Computed values

Compound	Symmetry	System	observed	Functional	Energy gap at the r²SCAN+U+V level [eV]
tetragonal Al2FeO4	I4_1/amd	element: Fe	-	r2SCAN+U+V (U and V by linear response)	4.41
beta-MnO2	P42/mnm	element: Mn	band gap 0.26 eV (powder)	r2SCAN+U+V (U and V by linear response)	0.94
hexagonal Br3LiMn	P6_322	element: Mn	-	r2SCAN+U+V (U and V by linear response)	4.15
Cs2KNiF6	I4/mmm	element: Ni	-	r2SCAN+U+V (U and V by linear response)	2.65
Co2CrCl6	Pnnm	element: Cr	-	r2SCAN+U+V (U and V by linear response)	3.75
monoclinic ordered MnI1.5Cl0.5	C2	element: Mn	-	r2SCAN+U+V (U and V by linear response)	3.88
triclinic Cl2Mn	P-1	element: Mn	-	r2SCAN+U+V (U and V by linear response)	4.78
orthorhombic Co3Cs2S4	Ibam	element: Co	-	r2SCAN+U+V (U and V by linear response)	3.16
K3FeBrF5	P4/m	element: Fe	-	r2SCAN+U+V (U and V by linear response)	3.58